DFT results

formula	space group	case	functional	remark	highest optical phonon frequency at Γ [cm^-1]	experiment
rhombohedral Al₉LaSr₂	R3̄m, rhombohedral	-	PBEsol	without LO-TO splitting	356	-
orthorhombic Ni₅Mn	Cmmm, orthorhombic	-	HSE06	without LO-TO splitting	277	-
tetragonal Mo₂WTa₃	P4/mmm, tetragonal	-	MACE-MPA-0 (machine-learned potential)	without LO-TO splitting	227	-
tetragonal ZnCaGe	P4/nmm, tetragonal	-	vdW-DF-cx	without LO-TO splitting	209	-
LaAg2Si2	I4/mmm	-	r²SCAN	without LO-TO splitting	425	-
tetragonal Cu₂BaSiS₄	I4̄2m, tetragonal	-	r²SCAN	without LO-TO splitting	513	-
Rb3OI	Pm-3m	-	LDA	without LO-TO splitting	181	-
hexagonal YFBr₂	P6₃/mmc, hexagonal	-	vdW-DF3-opt1	without LO-TO splitting	357	-
monoclinic Cd₃ZnTe₃S	Cm, monoclinic	-	r²SCAN	without LO-TO splitting	273	-
monoclinic aluminum sulfide	C2/m, monoclinic	(001) biaxial strain, ε = -1%	r2SCAN+D3(BJ)	without LO-TO splitting	557	-
rock salt aluminum phosphide	Fm3̄m, cubic	-	LDA	without LO-TO splitting	247	AlP (sphalerite, F-43m): zone-centre TO phonon 439 cm⁻¹ (298 K)
half-Heusler HfIrBi	F-43m	-	LDA	without LO-TO splitting	163	-
trigonal Sn₂SiC	P3m1, trigonal	-	HSE06	without LO-TO splitting	558	-
trigonal SnGeSi	P3m1, trigonal	-	HSE06	without LO-TO splitting	464	-
cubic Zn₃BeTe₄	P4̄3m, cubic	(001) biaxial strain, ε = -1.5%	PBEsol	without LO-TO splitting	442	-
monoclinic In₃Sc₆PN₂	C2/m, monoclinic	-	r²SCAN	without LO-TO splitting	449	-
hexagonal cadmium selenide	-	uniaxially strained by +1.5% along [112̄0]	PBEsol	without LO-TO splitting	183	-
tetragonal NiPdFe	I4mm, tetragonal	-	EAM (force field)	without LO-TO splitting	251	-
tetragonal beryllium oxide	P4₂/mnm, tetragonal	(110) biaxial strain, ε = +3%	PBEsol	without LO-TO splitting	926	unstrained BeO (bromellite, P63mc): highest zone-centre phonon 1097 cm⁻¹ (Raman)
tetragonal AgPt₂Ti	I4/mmm, tetragonal	-	PBEsol	without LO-TO splitting	230	-
chalcopyrite CuBS₂	-	uniaxial ε_[110] = +1%, ε_⊥ = 0	r²SCAN	without LO-TO splitting	651	-
In3Al2P2As3	R3m	+0.5% biaxial strain in the (0001) plane	r²SCAN	without LO-TO splitting	434	-
NiAs-type IrSb	-	uniaxially strained by +2.4% along [11̄00]	r²SCAN	without LO-TO splitting	182	-
orthorhombic ordered Sn₀.₁₂₅Ge₀.₆₂₅Si₀.₂₅	Cmm2, orthorhombic	(001) biaxial strain, ε = +3%	GFN1-xTB (tight binding)	without LO-TO splitting	320	-
hexagonal Sn₅Mg	P6̄2m, hexagonal	uniaxially strained by +0.75% along [0001]	PBEsol	without LO-TO splitting	152	-
orthorhombic AgLiTe	Cmme, orthorhombic	-	PET-OMat-S+D3(BJ) (machine-learned potential)	doubtful: it relaxed to a cell whose proportions differ from the given one's by over 8%; without LO-TO splitting	359	-
cubic GaCoRuTi	F4̄3m, cubic	under an applied pressure of 4 GPa	BEEF-vdW	without LO-TO splitting	259	-
rhombohedral Cd₄BeSeTe₄	R3m, rhombohedral	-	r²SCAN	without LO-TO splitting	461	-
CdIrZn2	I-4m2	-	PET-OMat-S (machine-learned potential)	without LO-TO splitting	195	-
CdI2-type silicon disulfide	-	-	vdW-DF3-opt2	without LO-TO splitting	560	SiS2 (bulk chain structure of edge-sharing tetrahedra, Ibam): highest zone-centre phonon 630 cm⁻¹ (Raman)
tetragonal CaCs₂H₂F₂	I4/mmm, tetragonal	under an applied pressure of 4 GPa	BEEF-vdW	without LO-TO splitting	1045	-
orthorhombic IrBa₂O₃	Immm, orthorhombic	-	HSE06	without LO-TO splitting	711	-